Calculated properties

We ran revPBE on tetragonal Na3AsSe4 (No. 114) and found that its atomic volume is 27.5 A^3/atom.
When HfGe2 (Cmcm) is calculated with MACE-MPA-0 (machine-learned potential), the atomic volume is 17.8 A^3/atom. Measurements on it find a volume of 18.03 Å³/atom (diffraction).
When Ti3Pb (P63/mmc) is calculated with DFT (PBEsol), the atomic volume is 17.9 A^3/atom.
When rhombohedral GaBAsSb (No. 160) is calculated with DFT (PBEsol), the atomic volume is 20.3 A^3/atom.
When Ge5Si (Imm2) is calculated with DFT-LDA, the atomic volume is 21.4 A^3/atom.
We ran r2SCAN meta-GGA on zinc-blende GaSb (F-43m) and found that its atomic volume is 28.9 A^3/atom.
When monoclinic VWO4 (No. 4) is calculated with vdW-DF2, the atomic volume is 11.2 A^3/atom.
We ran MACE-MPA-0 (machine-learned potential) on cubic NbCsO3 and found that its atomic volume is 14.6 A^3/atom. As measured, NbCsO3 (P21/c) has a volume of 18.67 Å³/atom (diffraction).
We ran DFT (PBE) on trigonal AlTlPSb (No. 156) and found that its atomic volume is 28.9 A^3/atom.
We ran PET-MAD-S 1.6 (machine-learned potential) on Zr2SnPbH6 (Amm2) and found that its atomic volume is 12.7 A^3/atom.
When CuAu-ordered GaCuSe2 is calculated with r2SCAN+rVV10, the atomic volume is 21.5 A^3/atom. When GaCuSe2 (I-42d) is measured, the volume is 21.76 Å³/atom (293 K, diffraction).
We ran DFT (PBEsol) on CaSn3Se4 (Pm-3m) and found that its atomic volume is 26.2 A^3/atom.
We ran DFT (PBE) on tetragonal PbZrO4 (No. 141) and found that its atomic volume is 14.4 A^3/atom.
When orthorhombic AlGaN2 (No. 26) is calculated with DFT (PBE), the atomic volume is 11.2 A^3/atom.
We ran GFN1-xTB (tight binding) on monoclinic Ga2InAs3 (No. 8) and found that its atomic volume is 24.4 A^3/atom.
When hexagonal MgS (No. 186) is calculated with PET-OMat-S (machine-learned potential), the atomic volume is 23.1 A^3/atom. When MgS (Fm-3m) is measured, the volume is 17.61 Å³/atom (diffraction).
We ran MACE-MPA-0 (machine-learned potential) on tetragonal Pd2Co3 (No. 139) and found that its atomic volume is 12.9 A^3/atom.
We ran PET-OMAD-S+D3(BJ) (machine-learned potential) on chalcopyrite ZnSiAs2 (I-42d) and found that its atomic volume is 20.7 A^3/atom.
We ran GFN1-xTB (tight binding) on tetragonal SnSi (No. 119) and found that its atomic volume is 27.1 A^3/atom.
When MnP-type PdGe (No. 62) is calculated with DFT (PBEsol), the atomic volume is 15.8 A^3/atom. As measured, it has a volume of 15.75 Å³/atom (diffraction).
When La3Y3Nb2O14 (Pm) is calculated with r2SCAN meta-GGA, the atomic volume is 14.0 A^3/atom.
We ran r2SCAN meta-GGA on orthorhombic MoTaWNb2 (No. 38) and found that its atomic volume is 17.0 A^3/atom.
When rhombohedral SnSiGe2 (No. 160) is calculated with DFT (PBEsol), the atomic volume is 24.8 A^3/atom.
When monoclinic NbHfSe4 (No. 10) is calculated with PBE+D3(BJ), the atomic volume is 22.2 A^3/atom.